hexagonal Be2Co3Nb3P [P-62m] by DFT-r2SCAN -> theoretical band gap 0.00 eV
zinc blende TlP by DFT-r2SCAN -> theoretical band gap 0.00 eV
hexagonal Li3As [P63/mmc] by evGW0 -> theoretical band gap 1.71 eV
tetragonal PbSeO4 [I41/a] by DFT-HSE06 -> theoretical band gap 4.46 eV; vs measured: PbSeO4 (P21/c): band gap 4.3 eV (powder, diffuse reflectance)
CsHBrCl [Ima2] by r2SCAN+rVV10 -> theoretical band gap 5.20 eV
monoclinic SnCuF8 [C2/m] by DFT-HSE06 -> theoretical band gap 1.64 eV
orthorhombic AuYb2 [Pnma] by DFT-r2SCAN -> theoretical band gap 0.00 eV
MoOCl3 [P-421m] by r2SCAN+rVV10 -> theoretical band gap 0.87 eV